First-principles data

At the r²SCANh level, SrSnGeO5 [C2/c] shows an electronic permittivity of 3.32, a lowest optical vibration at Γ of 57 cm⁻¹ and a highest vibration at Γ, with the longitudinal shift of 858 cm⁻¹.
At the r²SCAN0 level, B20 RuGe shows an electronic permittivity of 19.80, a lowest optical vibration at Γ of 136 cm⁻¹ and a highest vibration at Γ, with the longitudinal shift of 352 cm⁻¹.
According to r²SCANh, Cu2CdSiS4 [I-42m] has an electronic permittivity of 6.20, a lowest optical vibration at Γ of 62 cm⁻¹ and a highest vibration at Γ, with the longitudinal shift of 546 cm⁻¹.
According to B3LYP, chalcopyrite AgAlS2 [I-42d] has an electronic permittivity of 4.89, a lowest optical vibration at Γ of 47 cm⁻¹ and a highest vibration at Γ, with the longitudinal shift of 477 cm⁻¹.
As measured, LaTaO4 (P21/c) has an electronic permittivity of 4.63 (monoclinic P21/c, ceramic, 300 K, infrared reflectivity fit). According to DFT-HSE06, monoclinic LaTaO4 has an electronic permittivity of 4.38, a lowest optical vibration at Γ of 41 cm⁻¹ and a highest vibration at Γ, with the longitudinal shift of 880 cm⁻¹.
At the DFT-HSE06 level, CdZr2O5 [Cmcm] shows an electronic permittivity of 3.78, a lowest optical vibration at Γ of 74 cm⁻¹ and a highest vibration at Γ, with the longitudinal shift of 796 cm⁻¹.
According to DFT-r2SCAN, CaZrO3 [R3c] has an electronic permittivity of 4.14, a lowest optical vibration at Γ of 179 cm⁻¹, a highest vibration at Γ, with the longitudinal shift of 769 cm⁻¹ and a mean frequency of the polar vibrations of 254 cm⁻¹.
At the r²SCANh level, BaCdGa4O8 [P-31m] shows an electronic permittivity of 3.47, a lowest optical vibration at Γ of 44 cm⁻¹ and a highest vibration at Γ, with the longitudinal shift of 898 cm⁻¹.
According to DFT-HSE06, BaAlBO4 [R3] has an electronic permittivity of 2.78, a lowest optical vibration at Γ of 64 cm⁻¹ and a highest vibration at Γ, with the longitudinal shift of 1073 cm⁻¹.
At the HSE06, on the structure from r²SCAN+U level, GaMoO4 [I41md] shows an electronic permittivity of 5.30.
According to DFT-r2SCAN, MgSb2O4 [P42/mbc] has an electronic permittivity of 4.20, a lowest optical vibration at Γ of 57 cm⁻¹ and a highest vibration at Γ, with the longitudinal shift of 751 cm⁻¹.
At the DFT-r2SCAN level, NaSi2N3 [Cmc21] shows an electronic permittivity of 3.90, a lowest optical vibration of 203 cm⁻¹, a highest vibration at Γ, with the longitudinal shift of 1262 cm⁻¹ and a polar coupling factor 1/ε∞ − 1/ε0 of 0.1318.
At the DFT-r2SCAN level, Sc2In4O9 [P-3c1] shows an electronic permittivity of 4.33, a lowest optical vibration at Γ of 76 cm⁻¹, a highest vibration at Γ, with the longitudinal shift of 650 cm⁻¹, a lowest polar vibration of 221 cm⁻¹ and a static birefringence of 0.318.
At the r²SCANh level, Ba3Ti2O7 [I4/mmm] shows an electronic permittivity of 4.84, a lowest optical vibration at Γ of -170 cm⁻¹ and a highest vibration at Γ, with the longitudinal shift of 657 cm⁻¹.
At the HSE06, on the structure from r²SCAN+U level, NaFe2Mo3O12 [P-1] shows an electronic permittivity of 3.73.
At the DFT-HSE06 level, GeO [P212121] shows an electronic permittivity of 5.75, a lowest optical vibration at Γ of 38 cm⁻¹ and a highest vibration at Γ, with the longitudinal shift of 668 cm⁻¹.